When Ga3P2As [I-4m2] is calculated with MACE-MPA-0 (machine-learned potential), the energy of formation is -0.40 eV per atom.
When ordered Sc0.5In0.5N [P3m1, no. 156] is calculated with GGA-PBEsol, the energy of formation is -0.95 eV per atom.
When Al2B2N3Sb [Pmm2] is calculated with PBE+D3(BJ), the energy of formation is -0.13 eV per atom.
When TaVS2 [R-3m, no. 166] is calculated with GGA-PBE (remark: doubtful: it includes the strain energy of another functional's geometry), the energy of formation is -0.45 eV per atom.
We ran PET-OMat-S (machine-learned potential) on ordered PdGe0.25Si0.75 [R3, no. 146] and found that its energy of formation is -0.37 eV per atom.
We ran MACE-MPA-0 (machine-learned potential) on K3SbTe4 [I-43m, no. 217] and found that its energy of formation is -0.69 eV per atom.
We ran LDA on Ge4SSe3 [P4/mmm] (remark: doubtful: it includes the strain energy of another functional's geometry) and found that its energy of formation is -0.24 eV per atom.
We ran optB88-vdW on YHf2V [Pmm2] (remark: doubtful: it includes the strain energy of another functional's geometry) and found that its energy of formation is 0.30 eV per atom.
When CsBiMo2O8 [P-3m1, no. 164] is calculated with WC (remark: doubtful: it includes the strain energy of another functional's geometry), the energy of formation is -1.94 eV per atom.
We ran GGA-PBEsol on Ru2NiAl [Fm-3m, no. 225] and found that its energy of formation is -0.15 eV per atom.
When ordered WGe0.5Si1.5 [Amm2, no. 38] is calculated with BLYP, the energy of formation is 0.14 eV per atom.
We ran GGA-PBE on L12 PdCu3 [Pm-3m] (started as P4/mmm (form 2)) and found that its energy of formation is -0.10 eV per atom.
When Pb3Ge2Si [P3m1, no. 156] is calculated with MACE-MPA-0 (machine-learned potential), the energy of formation is 0.32 eV per atom.
When RuAsBr [P-6m2] is calculated with GGA-PBE (remark: doubtful: it includes the strain energy of another functional's geometry), the energy of formation is 0.22 eV per atom.
When C3Ge2Si [P3m1, no. 156] is calculated with GGA-PBE, the energy of formation is 0.17 eV per atom.
When ordered In0.5Ga0.5N [P3m1, no. 156] is calculated with SCAN (remark: doubtful: it includes the strain energy of another functional's geometry), the energy of formation is -0.25 eV per atom.
We ran rSCAN on ZrTiVN3 [P-3m1, no. 164] (P-3m1-ordered, unlike-pair fraction 33%) (remark: doubtful: it includes the strain energy of another functional's geometry) and found that its energy of formation is -1.66 eV per atom.
We ran LDA on BN [P63/mmc] (started as NiAs type) (remark: doubtful: it includes the strain energy of another functional's geometry) and found that its energy of formation is 0.14 eV per atom. Measurements on BN (phase not stated) find a formation enthalpy of -254.4 kJ/mol (298 K).
When Na2Li2SSe [R3m] is calculated with GGA-PBE, the energy of formation is -1.13 eV per atom.
When Sn4C3Ge [P-43m, no. 215] is calculated with r²SCAN, the energy of formation is 0.76 eV per atom.
When ordered Ge0.2Si0.8C [R3m, no. 160] is calculated with GGA-PBEsol (remark: doubtful: it includes the strain energy of another functional's geometry), the energy of formation is -0.13 eV per atom.
When ordered InTe0.5Se0.25S0.25 [P3m1, no. 156] is calculated with LDA, the energy of formation is -0.41 eV per atom.
We ran r²SCAN+D3(BJ) on WSSe [R3m] and found that its energy of formation is -0.79 eV per atom.
When ordered InP0.875As0.125 [R3, no. 146] is calculated with r²SCAN+D3(BJ) (remark: doubtful: it includes the strain energy of another functional's geometry), the energy of formation is -0.25 eV per atom.
When GeSi11 [P3m1, no. 156] is calculated with rVV10 (remark: doubtful: it includes the strain energy of another functional's geometry), the energy of formation is 0.02 eV per atom.
When TaPtSe4 [P2/m, no. 10] is calculated with GGA-PBE (remark: doubtful: it includes the strain energy of another functional's geometry), the energy of formation is -0.45 eV per atom.
We ran r²SCAN+D3(BJ) on ordered KSn0.5Ge0.5I3 [Pm, no. 6] (remark: doubtful: it includes the strain energy of another functional's geometry) and found that its energy of formation is -1.14 eV per atom.
When CaMgPI [R3m] is calculated with PET-MAD-S 1.6 (machine-learned potential), the energy of formation is -1.36 eV per atom.
We ran PET-OMAD-S (machine-learned potential) on NaTl-type LiIn and found that its energy of formation is -0.31 eV per atom.
We ran GGA-PBEsol on monoclinic Cu2GeS3 [Cc, no. 9] and found that its energy of formation is -0.37 eV per atom. When Cu2GeS3 (Cc) is measured, the formation enthalpy is -214 kJ/mol (by electromotive force measurements).
When Nd2ZnTiO6 [P4/mmm, no. 123] is calculated with MACE-MPA-0 (machine-learned potential), the energy of formation is -2.88 eV per atom.
When HfCoNiSi2 [I-4m2, no. 119] is calculated with r²SCAN (remark: doubtful: it includes the strain energy of another functional's geometry), the energy of formation is -0.72 eV per atom.